r2SCAN+U run on SrMnF6 in R-3m finished: relative volume change on filling with lithium = 23.0 %, V_avg for Li intercalation = 4.24 V, avg. E_bind of interstitial Li = 4.24 eV/atom, decomposition energy after filling with lithium (negative if stable) = 17 meV/atom, average Li insertion potential = 4.24 V
r2SCAN+U run on Mn2TiO2F4 in P42nm finished: theoretical density = 4.01 g cm⁻³, formation energy with respect to competing phases = 41 meV/atom
r2SCANh run on Mg19Al6O28 in R-3m finished: volume per atom = 9.2 Å^3/atom
r2SCAN meta-GGA run on NaGdSe2 in R-3m finished: theoretical density = 5.37 g cm⁻³, formation energy with respect to competing phases = -143 meV/atom, cohesive energy (E_coh) = 4.50 eV/atom
HSE06+D3 run on 2H-CdI2 in P-3m1 finished: theoretical VBM–CBM gap = 3.26 eV; vs lab value: band gap 3.48 eV (an indirect gap, at 77 K, by optical absorption, on a single crystal)
r2SCAN meta-GGA run on PdPb2 in I4/mcm finished: theoretical density = 12.15 g cm⁻³, formation energy with respect to competing phases = 0 meV/atom, cohesive energy (E_coh) = 3.45 eV/atom, density of states at the Fermi level = 0.53 per eV per atom
DFT (PBE) run on Co2VSi in Fm-3m finished: maximum local magnetic moment = 1.08 Bohr magnetons, magnetization = 0.76 T, abs((N_↑ − N_↓)/(N_↑ + N_↓)) at EF = 82 %, min(E_non-FM) − EFM = 46 meV per magnetic atom
r2SCAN meta-GGA run on Li3DyS3 in Pm (remark: 4f moments left out) finished: net spin moment = 0.00 μB/atom
r2SCAN+rVV10 run on AuICl in Ibam finished: net spin moment = 0.00 μB/atom
r2SCAN meta-GGA run on AgNiCl3 in R3c finished: volume per atom = 19.8 Å^3/atom
PET-MAD, in a cluster expansion on structures that the potential relaxed and DFT didn't run on Sr4CaPtIn2 in Fmmm, pair: In Pt finished: energy of ordering from the cluster expansion of a machine-learned force field = 21 meV/atom
r2SCAN+D4 run on N2H8S2O5 in P1, non-spin-polarized finished: volume per atom = 9.8 Å^3/atom; vs lab value: N2H8S2O5 (Pnma): volume 9.61 Å³/atom (diffraction)
r2SCAN meta-GGA run on RaBaCoF6 in I4mm finished: theoretical density = 6.38 g cm⁻³, formation energy with respect to competing phases = 1 meV/atom, cohesive energy (E_coh) = 5.01 eV/atom
r2SCAN+rVV10 run on Na2SnSe3 in Imm2 finished: theoretical VBM–CBM gap = 0.92 eV
r2SCAN meta-GGA run on Lu2IrIn8 in P4/mmm, no spin finished: theoretical density = 9.61 g cm⁻³, cohesive energy (E_coh) = 3.60 eV/atom, density of states at the Fermi level = 0.38 per eV per atom
HSE06 hybrid DFT run on LuAcO3 in Imma finished: volume per atom = 15.4 Å^3/atom
r2SCAN meta-GGA run on MgMnVTe3 in P-6c2 finished: theoretical minimum direct band gap = 1.08 eV
r2SCAN meta-GGA run on Rb2TlAlF6 in F-43m finished: ion-clamped dielectric constant (r²SCAN) = 2.30
r2SCAN meta-GGA run on Ca6HgPbO2 in Fm-3m finished: ΔEf = -1.61 eV/atom
r2SCAN linear response, Monte Carlo run on Fe3Cl8 in P1, transition: Curie finished: Curie point from linear-response theory = 131 K
r2SCAN meta-GGA run on NbBeB in P-6m2 finished: rigidity modulus = 221 GPa, elastic modulus = 504 GPa
r2SCAN meta-GGA run on U2O2Te in P-3m1 finished: theoretical density = 10.28 g cm⁻³, formation energy with respect to competing phases = 15 meV/atom, cohesive energy (E_coh) = 6.45 eV/atom, density of states at the Fermi level = 0.05 per eV per atom
r2SCAN meta-GGA run on Mn5Fe2S8 in Pm finished: theoretical density = 3.31 g cm⁻³, formation energy with respect to competing phases = 28 meV/atom, cohesive energy (E_coh) = 4.18 eV/atom
r2SCAN meta-GGA run on YFe4Ge2 in P42/mnm, non-spin-polarized finished: volume per atom = 13.7 Å^3/atom